Calculated properties

DFT-r2SCAN run on zinc-blende BP [#216], uniaxial [001] strain of -2.4% finished: theoretical lowest direct bandgap = 3.317 eV; vs measured: BP (F-43m): smallest direct gap 4.25 eV (film, photo- and electroreflectance)
DFT-PBEsol run on Mo3TiC2Ge2 [P3m1] (remark: without LO-TO splitting) finished: ω_max(Γ) = 676 cm⁻¹
DFT-r2SCAN run on CaC2-III [#12] finished: static dielectric constant κ = 9
RPA@r2SCAN run on SrAuH3 [#160] finished: heat of formation = -0.3 eV/atom
GAM run on CsOsF6 [#148], uniaxial [1-100] strain of -3% finished: largest atomic spin magnetic moment = 2.206 μB, elastic strain energy = 0.893 meV atom⁻¹, stress along the uniaxial loading direction (positive for tension) = -0.555 GPa
DFT-PBEsol run on K2RbBiF6 [#146], (11-20) in-plane biaxial strain of +1% (remark: without LO-TO splitting) finished: ω_max(Γ) = 415 cm⁻¹
HISS+SOC run on Sr3Be3Sb2AsH3 [#146] finished: bulk modulus B = 56 GPa
DFT (LDA) run on Mg2SrS3 [#164] finished: average electron effective mass = 0.44 mₑ
SCAN+rVV10 run on Hf3Se2 [#139] finished: mean atomic volume = 21 Å3/atom
r2SCAN+D3(BJ) run on Be2RuH6 [#225] finished: mean atomic volume = 6 Å3/atom
DFT-PBEsol run on Na2ZrSe3 [C2/m] finished: mean electronic dielectric constant ε∞ = 7.729, isotropically averaged refractive index n(λ → ∞) = 2.780
PET-OMat-S (machine-learned potential) run on Sr2BeP2 [#36] finished: mean atomic volume = 25 Å3/atom
r2SCAN+rVV10 run on WRe2O8 [#164] finished: mean atomic volume = 15 Å3/atom
r2SCAN+D3(BJ) run on Rb2Li2ThO4 [#12] finished: theoretical energy gap = 4.4 eV
SevenNet-0 (machine-learned potential) run on ScMo5 [#12], (001) in-plane biaxial strain of +0.75% finished: min. optical phonon freq. at Γ (imag. as negative) = 51.46 cm⁻¹
PET-OMat-S (machine-learned potential) run on In6P3BiSb2 [P3m1] finished: G_Hill = 18.69 GPa, VRH-averaged elastic modulus E = 48.79 GPa, c11 = 68.54 GPa, c12 = 27.47 GPa, c13 = 25.96 GPa, c33 = 81.16 GPa
HISS run on Lu3Ni2Au [#123] finished: theoretical energy gap = 0.0 eV
rev-vdW-DF2 run on Li2ZrCl6 [R-3] finished: G_Hill = 11.24 GPa, VRH-averaged elastic modulus E = 28.09 GPa, c11 = 47.86 GPa, c12 = 13.17 GPa, c13 = 6.56 GPa
DFT-PBEsol run on Na3Ba3P2Sb [#189] finished: average electron effective mass = 0.31 mₑ
DFT-r2SCAN run on In3P2Sb [Imm2] finished: min. optical phonon freq. at Γ (imag. as negative) = 50.85 cm⁻¹, mean κ_lat (T = 300 K) = 16.87 W m⁻¹ K⁻¹, average κL at 300 K (isotopically pure) = 16.97 W m⁻¹ K⁻¹
DFT-HSE06 run on CoAl4 [R-3m] (remark: doubtful: the run may have ended in a false, metastable or unconverged electronic or spin state) finished: DOS within ~0.2 eV of EF = 0.236 states/eV per atom, spin polarization near the Fermi level = -1.84 %, largest atomic spin magnetic moment = 1.666 μB
DFT-HSE06 run on Mg3CdF8 [Immm] (remark: doubtful: it includes the strain energy of another functional's geometry) finished: energy relative to the composition-weighted average of MgF2 and CdF2 in their P42/mnm forms = 29.17 meV atom⁻¹
TASK run on RbNa2CuO2 [#139], constrained to the CsNa2CuO2 lattice finished: theoretical energy gap = 3.0 eV
BEEF-vdW run on Ta6C5 [#12], (001) in-plane biaxial strain of +1% finished: theoretical energy gap = 0.0 eV
PET-MAD-S 1.6 (machine-learned potential) run on FrPtF6 [R-3m], +2% biaxial strain in the (0001) plane (remark: doubtful: it relaxed to a cell whose proportions differ from the given one's by over 8%) finished: elastic strain energy = 1.836 meV atom⁻¹, average in-plane stress (tensile positive) = 0.769 GPa
DFT-PBEsol run on HgCdZn2Te4 [#115] finished: min. optical phonon freq. at Γ (imag. as negative) = 26.67 cm⁻¹, mean κ_lat (T = 300 K) = 2.508 W m⁻¹ K⁻¹, basal-plane (⊥ c) lattice thermal conductivity at T = 300 K = 2.874 W m⁻¹ K⁻¹, average κL at 300 K (isotopically pure) = 2.536 W m⁻¹ K⁻¹
GW (G0W0 from HSE06) run on Bi2WO6 [#41], uniaxial [010] strain of -0.75% finished: theoretical energy gap = 3.7 eV
DFT-HSE06 run on AgNi3AuSn [#160] finished: mean atomic volume = 15 Å3/atom
PBEsol+DMFT run on SnMoS4 [Cm], +1.5% biaxial strain in the (100) plane finished: max. long-lived d moment (PM state) = 0.143 μB, highest instantaneous on-site magnetic moment of the d electrons = 1.777 μB, quasiparticle mass enhancement = 1.093
OFR2 run on antiperovskite Fe3PtN finished: heat of formation = -0.2 eV/atom
optB88-vdW run on RuRhZnSn [F-43m] finished: DOS within ~0.2 eV of EF = 0.325 states/eV per atom, average Fermi velocity = 7.057 10⁵ m/s
DFT-HSE06 run on VW4 [R-3m] finished: theoretical energy gap = 0.0 eV